ilmenite-type MgGeO3 (R-3)
functional: HSE
V/N: 10 Å3/atom
expt.: volume 9.67 Å³/atom (diffraction)

CoAl2 (Fd-3m), (211)-oriented surface, without spin polarization
functional: r²SCAN
surface energy γ: 2.0 J/m²

Ti2NbAl5 (I4/mmm)
functional: r²SCAN
compression modulus: 127 GPa

MgTi3N4 (Cmmm)
functional: isotropic Eliashberg theory in r2SCAN
Tc (isotropic Migdal–Eliashberg): 5.6 K

BaCu2Sn2 (C2/m)
functional: r2SCAN+rVV10
spectral bandwidth of optical hyperbolicity: 0.00 eV
chroma: 3
CIE L*: 76
a* (CIE 1976 L*a*b*): -2
b* color value (+ yellow, − blue): 3
lowest plasma energy Ep over electric-field directions: 3.60 eV

Sc2TiO5 (Cmc2_1)
functional: the Bethe-Salpeter equation (on r2SCAN's bands)
BSE binding energy of the lowest singlet exciton: 0.960 eV
energy of the lowest singlet exciton relative to the lowest triplet: 208.0 meV
first bright exciton's oscillator strength in its most strongly absorbed polarisation: 0.58 per nm³
total oscillator strength of the lowest bright exciton: 0.19 per nm³
offset above S1 of the lowest singlet exciton that is not optically dark: 3 meV
energy of the first bright exciton relative to the lowest singlet exciton: 3 meV

AgCuCdSiTe4 (I-4), temperature: 300
functional: Boltzmann equation in PBEsol
average phonon thermal conductivity at 300 K from Boltzmann transport with the PBEsol functional: 2.45 W/(m K)
lowest directional κL at 300 K from the PBEsol phonon Boltzmann transport equation: 2.22 W/(m K)
κL,max/κL,min at 300 K from the PBEsol phonon BTE: 1.15
average fractional linewidth Γ/ω at T = 300 K from the phonon BTE with PBEsol force constants: 2.61 %
interband tunnelling share of κ_lat at 300 K (Boltzmann equation, PBEsol functional): 3.09 %

kesterite Ag2ZnSnTe4
functional: HSE
V/N: 32 Å3/atom

ordered ZnSe0.5S0.5 (P-4m2)
functional: derived from AMSET without the carriers' screening of phonons (r2SCAN's bands fitted to HSE06's, with spin-orbit coupling), and from the phonons' Boltzmann equation (r2SCAN)
peak p-type ZT at 900 K with the lattice thermal conductivity scaled from 300 K: 0.232

Li2MnSnO4 (Pc)
functional: r²SCAN
remark: without LO-TO splitting
ω_max(Γ): 658 cm⁻¹

Sc2In2N (R-3m)
functional: isotropic Eliashberg theory in r2SCAN
Tc from the isotropic Eliashberg equations using r2SCAN with any SOC correction applied: 0.8 K

InTe (Fm-3m)
functional: linear response in r2SCAN
electron-phonon coupling constant λ (r2SCAN): 0.79
expt.: electron–phonon coupling constant 0.63 (cubic rocksalt, by McMillan's formula, specific heat with McMillan formula)

BiGa2S4 (P4/nnc)
functional: HSEsol
V/N: 24 Å3/atom

Ag2ZnGeTe4 (I-4)
functional: HSE06+D3
calculated energy band gap: 1.1 eV

TiV2O4 (Cmmm)
functional: r2SCAN+U
compression modulus: 127 GPa

AgIn2AsS2 (I-4m2)
functional: r2SCAN+rVV10
average sound velocity vm: 2.04 km/s
longitudinal sound velocity along the fastest direction: 4.34 km/s
lowest elastic wave velocity along any direction: 1.44 km/s
polycrystalline acoustic impedance: 20.9 MRayl
minimum lattice thermal conductivity at 300 K (Cahill model): 0.47 W/(m K)

MgO (Pm-3m)
functional: r²SCAN
calculated direct band gap: 4.54 eV
expt.: MgO (magnesia, Fm-3m): band gap 7.8 eV

TaNiAl (Amm2)
functional: r²SCAN
compression modulus: 191 GPa

BaAg4Ge2 (Cmmm)
functional: r²SCAN
relative spread of the superconducting gap over the Fermi surface (r2SCAN, with any SOC correction): 35 %
intrinsic London penetration depth from r²SCAN, with any correction for spin-orbit coupling: 48 nm
clean-limit coherence length (r2SCAN, with any SOC correction): 519 nm
electron–phonon coupling constant times mean square phonon energy (r2SCAN, including any spin–orbit correction): 84 meV²
α²F-weighted log-average phonon energy from r2SCAN, including any correction for SOC: 9.1 meV
Jd (clean limit): 8.4 MA/cm²

Sr2AgIn3 (P3m1)
functional: r²SCAN
net magnetic moment μ: 0.0 μB per atom

LaGaSe2 (R-3m), temperature: 300, bands: hse06, carriers: electrons, doping: 19
functional: r2SCAN's bands fitted to HSE06's (with spin-orbit coupling)
Eg of the adopted band structure in HSE06 with spin-orbit interaction: 1.54 eV

NaCd2InTe4 (I-42m)
functional: PBEsol, with the gap widened to HSE06's
electronic dielectric constant with a scissor shift to the HSE06 band gap: 6.5
static dielectric constant with the band gap corrected to the HSE06 value: 9.7

Ba2ZnO3 (C2/c)
functional: r2SCANh
εs: 18

ZnInGaSe4 (I-4), temperature: 300, mass of: Zn, mass: 300.0
functional: Boltzmann equation in r2SCAN+rVV10, with Zn's mass set to 300
wave-like tunneling fraction of the lattice thermal conductivity at 300 K from the Boltzmann transport equation in r2SCAN with the mass of one element altered: 0.97 %
Γ_4ph/Γ_total of heat-carrying phonons at 300 K (r2SCAN, BTE, mass of one element changed): 7.6 %
phonon MFP at 50% κL accumulation at 300 K from the r2SCAN BTE with the atomic mass of one element modified: 149.1 nm
lattice thermal conductivity along the a axis at 300 K from the Boltzmann transport equation in r2SCAN with the atomic mass of one element changed: 4.56 W/(m K)
phonon thermal conductivity along the b axis at T = 300 K from r²SCAN Boltzmann transport calculations with the mass of one atomic species modified: 4.56 W/(m K)
c-axis lattice thermal conductivity at 300 K from the Boltzmann transport equation in r2SCAN with the atomic mass of one element altered: 4.24 W/(m K)